First-principles data

Formula  Symmetry  System  Theory  Remark  Calculated E_gap [eV]  experimental value
orthorhombic lanthanum titanium trioxide(100) slab  -  8.4 Å thin film  r²SCAN+D3(BJ)-ATM  -  0.00  bulk LaTiO3 (orthorhombic perovskite, Pnma): band gap = 0.2 eV (Mott gap)
Pt₃Sc₂Mg₂(101̄1) slab  R3̄m, no. 166  11.6 Å thin film  HISS  -  0.00  -
Ba2NiO4  I4/mmm  (001) surface, 19.3 Å film  PBEsol+DMFT  -  0.00  -
Zn3Cd5S8  Pm  -  PBE0  -  3.12  -
In₆Y  -  film with its surfaces parallel to the (100) planes, ~10 Å thick, outermost In replaced by Ga  HSE06  -  0.00  -
InAg₃La₃(010) slab  P1̄, no. 2  11.2 Å thin film  HSE06  -  0.00  -
Ru₇Ta₆  R3̄m, no. 166  -  HISS  -  0.00  -
ordered Sn₀.₅Ge₀.₅S₀.₅Se₀.₅  P2₁/m, no. 11  isolated sheet, layer count 2  HSE06@PBE  -  1.31  -
InGeI₃  Cmcm, no. 63  -  vdW-DF3-opt1  -  1.56  -
AgAsS  Pnma  (001) surface, 14.8 Å film  HISS  -  0.00  -
PdRh₂Ru  P4/mmm, no. 123  -  mTASK  -  0.00  -
InAgLaMg(110) slab  F4̄3m, no. 216  5.1 Å thin film  PBEsol  -  0.00  -
ordered Hg₀.₈Mg₀.₁Cd₀.₁Se₀.₈Te₀.₂  C2, no. 5  -  r²SCAN  -  0.00  -
ordered K₀.₅Rb₁.₅CuAuCl₂Br₄  P4̄m2, no. 115  -  HSE06  doubtful: two programs disagree under PBEsol  1.20  -
SnSrS₂(010) slab  Cm, no. 8  8.8 Å thin film  PBEsol  -  0.68  -
NiRhYB₂C(100) slab  I4̄m2, no. 119  7.2 Å thin film  PBEsol  -  0.00  -
SnI₂O₆F₂  P2₁, no. 4  isolated sheet, layer count 2  HSE06+D3  -  4.80  bulk SnI2O6F2 (P21): band gap = 4.08 eV
Cd4HgS4Se  Imm2  -  optB88-vdW  -  0.40  -
SnNiPdTi  F4̄3m, no. 216  -  HSE06  -  0.00  -
Au₂Ba₄O  I4/mmm, no. 139  -  revTPSS  -  0.00  -
TiTe (titanium monotelluride)  P4/nmm, no. 129  isolated sheet, layer count 3  LDA  -  0.00  -
TiTl₂Cl₂Br₄(001) slab  C2/m, no. 12  11.7 Å thin film  r²SCAN+rVV10+SOC  -  1.90  -
LaY₃O₆  R3̄, no. 148  -  PBE0-1/3  -  6.56  -
GaZnPdRh(110) slab  P4mm, no. 99  6.4 Å thin film  r²SCAN  -  0.00  -